Simulation summary

Formula; Space group; System; Method; Remark; Result; experimental value
CoPtFe6; P-6m2; -; PET-OMat-S (machine-learned potential); not the ground state; "isotropic shear modulus μ (Hill approximation) 68.61 GPa; Young's modulus E in the Hill approximation 180.9 GPa; C11 300.7 GPa; C12 158.9 GPa; C13 88.90 GPa; C33 246.0 GPa"; -
Np1 Si2; C2/c, #15; +3% biaxial strain in the (010) plane, other dimensions held; PBEsol; -; "DOS within ~0.4 eV of E_F 1.917 states/eV per atom; max. atomic spin moment m_s 3.410 μ_B; E_strained − E_unstrained 28.78 meV/atom; half-trace of the in-plane stress tensor (compression negative) 8.047 GPa"; -
C20 F18; C2, #5; -; r2SCAN+D4; -; static dielectric constant ε_0 2.8; -
orthorhombic-I HfO2; Pbca; -1% uniaxial strain along [100]; r²SCAN; -; "cell length a 4.990 Å; cell parameter along the b axis 9.994 Å; unit-cell edge length c 5.217 Å; density 10.75 g/cm³; average nearest-neighbor distance ⟨d_NN⟩ 2.067 Å; smallest first-neighbour distance of hafnium 2.034 Å"; "HfO2 (Pbca): a = 5.06, b = 10.017, c = 5.228 Å (diffraction, on the paper's own axes); unstrained HfO2 (phase not stated): density = 10.108 g/cm³ (X-ray diffraction)"
RuB; P-6m2; -; SOGGA; -; "DOS within ~0.2 eV of E_F 0.263 states/eV per atom; mean carrier speed at the Fermi energy 6.827 10⁵ m/s"; -
Br1 Cl3 Ga1 Na1; Cm, #8; -3.6% uniaxial strain along [010]; PBEsol; -; "E_strained − E_unstrained 2.085 meV/atom; σ (uniaxial, tension positive) -0.374 GPa"; -
Co2 Fe3 Ni2 Pt1; Fmmm, #69; -; PBEsol; -; "DOS within ~0.2 eV of E_F 0.810 states/eV per atom; spin polarization around the Fermi energy -46.00 %; isotropic shear modulus μ (Hill approximation) 106.6 GPa; Young's modulus E in the Hill approximation 276.4 GPa; max. atomic spin moment m_s 2.767 μ_B; polycrystalline Poisson's ratio ν (Hill average) 0.296"; -
Co4Ni5Pt; Amm2; +5.4% shear strain between [100] and [001]; SOGGA11; -; "DOS within ~0.2 eV of E_F 1.166 states/eV per atom; spin polarization around the Fermi energy -68.92 %; max. atomic spin moment m_s 1.670 μ_B"; -